Simulation summary

GaBNP in P-6m2, No. 187 / HSE06@PBE / theoretical band gap: 1.4 eV
hafnium platinum selenide (HfPt2Se6) in P-3m1, No. 164, +1% uniaxial strain along [1-100], other dimensions held / PBE+D3(BJ) / theoretical band gap: 0.0 eV
tin indium nitride (Sn2InN) in P63/mmc, No. 194, on the lattice of Ti2InN / LAK / theoretical band gap: 0.0 eV
Pb2GeS2Se in P3m1, No. 156 / LAK / theoretical band gap: 1.0 eV
Mg2Ge2N3Cl3 in R3, No. 146 / LDA / theoretical band gap: 1.7 eV
orthorhombic NaH2N, +4.5% uniaxial strain along [001], other dimensions held / HSE06@PBE / theoretical band gap: 3.2 eV
GeCo in Pm-3m, spins alternating (111) planes / r2SCAN / theoretical band gap: 0.0 eV; vs observed: GeCo (P213): band gap = 0 eV (metallic, no gap)
gallium selenide (GaSe), two-dimensional crystal, +1.5% uniaxial strain along a shortest lattice vector / HSE06@PBE / theoretical band gap: 2.6 eV
SiGe7 in Cm, +2% biaxial strain in the (010) plane / GFN1-xTB (tight binding) / theoretical band gap: 0.0 eV
ordered CdSe0.2Te0.8 in R3m, No. 160 / r2SCAN+rVV10 / theoretical band gap: 0.8 eV; vs observed: CdSe0.2Te0.8 (alloy, F-43m): band gap = 1.43 eV (photoluminescence)
ordered W0.75Mo0.25S2 in P-6m2, No. 187, +1% uniaxial strain along [1-100], other dimensions held / HSE06 / theoretical band gap: 1.4 eV; vs observed: W0.75Mo0.25S2 (alloy, P63/mmc): band gap = 2.27 eV (1 layer, 300 K, scanning tunnelling spectroscopy)
lead tin zirconium oxide (PbSnZr2O6) in P4/mmm, No. 123 / HSE06@PBE / theoretical band gap: 3.1 eV
SnCdSeTe in Pm, No. 6, on the lattice of SnGeSeTe / PBEsol / theoretical band gap: 0.0 eV
ordered InP0.5As0.5 in P-4m2, No. 115 / B3PW91 / theoretical band gap: 0.8 eV
B3 LiCl / PBE0@PBE / theoretical band gap: 8.0 eV; vs observed: LiCl (NaCl structure, Fm-3m): band gap = 9.5 eV (approximate value)
Ga3AlN4 in Amm2 / HSE06@PBE / theoretical band gap: 3.5 eV; vs observed: Al0.25Ga0.75N (alloy): optical gap = 4.2 eV (film, nanostructure, 10 K, approximate absorption edge, waveguide layer in GaN quantum dot heterostructure, photoluminescence excitation)